Calculated properties

r²SCAN+U run on monoclinic Cr₂O(PO₄) (space group #15), at 600 K finished: phonon thermal conductivity = 3.1 W/m·K, isotopically pure lattice thermal conductivity = 3.1 W/m·K, lattice thermal conductivity at a grain size of 100 nm = 2.8 W/m·K, lattice thermal diffusivity (D_lat) = 0.96 mm²/s, CV per unit volume = 3.25 MJ/(m³ K), anharmonic linewidth/frequency (heat-capacity-weighted, %) = 4.2
r²SCAN+rVV10 run on chalcopyrite CdSnAs₂, at 300 K finished: κph ∥ a = 8.1 W/m·K, LTC along the b-axis = 8.1 W/m·K, κL along c = 8.0 W/m·K [experimental value: thermal conductivity 4 W/(m K) (298 K), thermal conductivity 6 W/(m K) (polycrystal, 98% dense, 295 K, less the electrons' part, steady state and laser flash)]